According to r2SCAN, orthorhombic GaI₃ (Cmc2₁) has a volume of 45.0 Å³ per atom. When GaI3 (P21/c) is measured, the volume is 41.08 Å³/atom (diffraction).
At the r2SCAN level, triclinic Ag₂AsCuO₄ (P1) shows a volume of 13.5 Å³ per atom.
According to HSEsol, trigonal K₂PbS₂ (P31m) has a volume of 29.5 Å³ per atom.
At the r2SCAN level, monoclinic Si₇C₇H₉ (Cm) shows a volume of 10.8 Å³ per atom.
At the r2SCAN level, hexagonal MgSc₂Se₄ (P6₁22) shows a volume of 23.3 Å³ per atom.
According to r²SCAN+rVV10, CaCdIn4Se4S4 (F-43m) has a volume of 25.6 Å³ per atom.
At the r2SCAN level, PbBO3 (R-3) shows a volume of 12.8 Å³ per atom.
At the r²SCAN+rVV10 level, monoclinic F₅H₅Hg₃O₃ (P2₁) shows a volume of 11.4 Å³ per atom.
At the r2SCAN level, Ba3YCu4O8 (P4/mmm) shows a volume of 15.0 Å³ per atom.
At the r2SCAN level, cubic Na₆O₉S₂ (Fm3̄m) shows a volume of 13.1 Å³ per atom.
According to r²SCAN+D4, trigonal GeI₂ (P3̄m1) has a volume of 36.3 Å³ per atom. Experimentally, GeI2 (P-6m2) has a volume of 32.94 Å³/atom (diffraction).
According to r2SCAN, orthorhombic ErPt (Cmcm) has a volume of 21.3 Å³ per atom.
According to r2SCAN, orthorhombic Cu₃LiO₈P₄Y₈ (Aem2) has a volume of 15.3 Å³ per atom.
At the r²SCAN+rVV10 level, tetragonal Ba₂GdIO₃ (P4/nmm) shows a volume of 23.0 Å³ per atom.
At the HSE06 level, tetragonal I₂Sr (P4₂/mnm) shows a volume of 49.5 Å³ per atom. When I2Sr (Pbca) is measured, the volume is 41.18 Å³/atom (diffraction).
At the r²SCAN+rVV10 level, trigonal Al₆C₉Sn₂Zr₆ (P3̄m1) shows a volume of 13.7 Å³ per atom.
At the HSE06 level, La12Cu11CoO36 (P-1) shows a volume of 11.5 Å³ per atom.
According to r2SCAN, WFe6Ga2 (P-31m) has a volume of 12.6 Å³ per atom.
According to r²SCAN+rVV10, tetragonal Os₂P₂Th (P4/nmm) has a volume of 16.6 Å³ per atom.
At the r2SCAN level, hexagonal Ga₃Nb₂Zr₃ (P6₃/mcm) shows a volume of 18.9 Å³ per atom.
According to r2SCAN, Ba10La2Cu3O6N6 (Immm) has a volume of 20.6 Å³ per atom.
At the r2SCAN level, triclinic AsCaGe₁₆Mg₁₅N₃₁ (P1) shows a volume of 12.1 Å³ per atom.
At the r2SCAN level, cubic Ir₂ScY (Fm3̄m) shows a volume of 18.3 Å³ per atom.
At the r2SCAN level, cubic C₁₅Nb₆Sc₁₀ (Im3̄m) shows a volume of 12.3 Å³ per atom.
At the r2SCAN level, tetragonal Al₂Tb₃ (P4₂/mnm) shows a volume of 26.0 Å³ per atom.
At the r²SCAN+D4 level, β′-As₂Te₃ shows a volume of 28.9 Å³ per atom. Experimentally, As2Te3 (C2/m) has a volume of 28.45 Å³/atom (diffraction).
According to r2SCAN, hexagonal MgMoN₂ (P6̄m2) has a volume of 9.7 Å³ per atom. As measured, MgMoN2 (P63/mmc) has a volume of 9.68 Å³/atom (298 K, diffraction).
At the r²SCAN+rVV10 level, AgMgPS4 (Pc) shows a volume of 21.2 Å³ per atom.
According to r2SCAN, triclinic Ge₇Ru₁₃Ti₈ (P1) has a volume of 13.9 Å³ per atom.
At the r2SCAN level, rhombohedral Ba₂O₆SbTa (R3) shows a volume of 16.2 Å³ per atom.
At the r2SCAN level, tetragonal BaCaH₂S₂Sr (I4mm) shows a volume of 23.3 Å³ per atom.
According to HSE06+D3, monoclinic F₂Ge₃Se₅ (P2₁) has a volume of 23.9 Å³ per atom.